Compound & Symmetry & System & Theory & Remark & Result & expt. \\
\hline
WMoO5 & I4mm & - & r2SCAN & - & volume per atom 18 Å³/atom & - \\
MgZn$_2$S$_3$ (magnesium zinc sulfide) & #31 & - & PBEsol & - & CBM effective mass 0.20 mₑ & - \\
ordered Sc$_{0.5}$In$_{0.25}$Al$_{0.25}$N & #12 & - & PET-OMat-S (machine-learned potential) & - & min. optical phonon freq. at Γ (imag. as negative) 143.1 cm⁻¹ & - \\
α-iron & - & started as Fmmm & TPSS & doubtful: it includes the strain energy of another functional's geometry & total energy relative to the hexagonal close-packed (A3) phase -280.9 meV per atom & - \\
Ba$_3$SnTi$_2$O$_9$ (barium tin titanium oxide) & #123 & - & MACE-MPA-0 (machine-learned potential) & - & volume per atom 14 Å³/atom & - \\
TlLiI2 & P4/mmm & - & LDA & - & CBM effective mass 0.46 mₑ & - \\
rutile hafnia & #136 & at 12 GPa & WC & - & volume per atom 12 Å³/atom & HfO2 (P21/c) at ambient pressure: volume 11.53 Å³/atom (diffraction) \\
Ga4Ge & R-3m & - & LDA & - & formation energy per atom 0.1 eV per atom & - \\
Mg-Ru compound Mg$_3$Ru$_2$ & #213 & -1% biaxial strain in the (001) plane & PBE & - & volume per atom 17 Å³/atom & unstrained Mg3Ru2 (P4132): volume 16.63 Å³/atom (diffraction) \\
H$_2$ZrTeO$_6$ & #148 & at 4 GPa & r2SCAN & - & calculated band gap E$_g$ 3.5 eV & - \\
TaSbF & #156 & - & PBE+rVV10L & - & calculated band gap E$_g$ 0.0 eV & - \\
CuCl2 & Fm-3m & - & r2SCAN+D3(BJ) & - & formation energy per atom -0.2 eV per atom & CuCl2 (crII): formation enthalpy -218 kJ/mol (298.15 K) \\
bornhardtite (tricobalt tetraselenide) & - & - & PW91 & - & DOS within ~0.4 eV of E$_F$ 0.723 states/eV per atom & - \\
sodium yttrium sulfide & #166 & - & r2SCAN & - & calculated direct gap E$_g$,dir 3.541 eV & - \\
ordered HgSe$_{0.25}$Te$_{0.75}$ & #156 & - & RPBE & - & min. optical phonon freq. at Γ (imag. as negative) 17.02 cm⁻¹ & - \\
AlB$_5$N$_6$ & #157 & - & PBE & - & volume per atom 7 Å³/atom & - \\
GeSi$_2$N$_4$ & #6 & +1.2% biaxial strain in the (001) plane & PBEsol & - & volume per atom 11 Å³/atom & - \\
tetragonal PTO & #99 & - & HSE06 & - & calculated band gap E$_g$ 3.2 eV & - \\
AsTe$_2$I & #51 & - & WC & - & DOS within ~0.2 eV of E$_F$ 0.396 states/eV per atom & - \\
NaTaSe$_3$ (sodium tantalum selenide) & #161 & - & BLYP & doubtful: it includes the strain energy of another functional's geometry & formation energy per atom -0.8 eV per atom & - \\
Ir-Cu compound IrCu & #187 & - & MACE-MPA-0 (machine-learned potential) & without LO-TO splitting & highest optical phonon frequency at Γ 215 cm⁻¹ & - \\
Sb4P3Cl3 & Cm & - & MACE-MPA-0 (machine-learned potential) & - & Voigt–Reuss–Hill shear modulus 4.12 GPa; E$_{Hill}$ 10.75 GPa & - \\
simple cubic antimony & - & - & PBEsol & - & lattice constant a 3.063 angstrom; mass density 7.035 g/cm³; average nearest-neighbor distance 3.063 angstrom; d$_{min}$(Sb–any atom) 3.063 angstrom & a = 3.16 Å (diffraction); Sb (hex, R-3m): density 6.697 g/cm³ \\
Sr$_2$PbTiO$_6$ (strontium lead titanium oxide) & #99 & +4.5% shear strain between [110] and [001] & PBE & - & CBM effective mass 0.34 mₑ & - \\
ordered Ta$_{0.5}$Nb$_{0.5}$P & #7 & Pc order with 75% unlike pairs & PET-OMAD-S (machine-learned potential) & - & energy per atom referenced to the C2 atomic arrangement 0.210 meV per atom & - \\
La$_4$HfZr$_2$O$_{12}$ (lanthanum hafnium zirconium oxide) & #148 & +1% uniaxial strain along [11-20] & PBEsol & - & direction-averaged hole mass m$_h$ (harmonic mean) 1.082 mₑ; strain energy per atom 0.902 meV per atom; σ (uniaxial, tension positive) 2.266 GPa & - \\
Li$_8$VO$_6$ (lithium vanadium oxide) & #148 & +1% biaxial strain in the (0001) plane & PBE & - & volume per atom 8 Å³/atom & - \\
TiMnSi$_2$ (titanium manganese silicide) & #4 & +0.5% uniaxial strain along [001] & PBEsol & - & lattice constant a 4.634 angstrom; b 4.757 angstrom; lattice constant c 4.683 angstrom; mass density 5.119 g/cm³; average nearest-neighbor distance 2.364 angstrom; min. Mn–1NN distance 2.263 angstrom & - \\
delta-HAlO$_2$ & #31 & - & PBEsol & - & volume per atom 7 Å³/atom & volume 7.05 Å³/atom (diffraction) \\
YNbO4 & P4/nbm & - & RPBE & doubtful: it includes the strain energy of another functional's geometry & formation energy per atom -3.0 eV per atom & - \\
cadmium sulphide & #186 & on the lattice of CdSe & Stillinger-Weber (force field) & - & Voigt–Reuss–Hill shear modulus 36.07 GPa; E$_{Hill}$ 85.23 GPa; C$_{11}$ 94.62 GPa; C$_{12}$ 21.68 GPa; C$_{13}$ 17.57 GPa; C$_{33}$ 98.62 GPa & unstrained CdS (B4 (α-ZnS type), P63mc): C11 84.31 GPa (300 K); unstrained CdS (P63mc): C13 47.9 GPa; unstrained CdS (hexagonal, P63mc): shear modulus 15 GPa (293 K, polycrystal average from single-crystal data), Young's modulus 42 GPa (293 K, polycrystal average from single-crystal data), C33 93.8 GPa (single crystal, constant electric field); unstrained CdS (wurtzite, P63mc): C12 58.1 GPa (300 K) \\
ordered Sn$_{0.75}$Ge$_{0.25}$O$_2$ & #65 & - & MACE-MPA-0+D3(BJ) (machine-learned potential) & - & formation energy per atom -1.9 eV per atom & - \\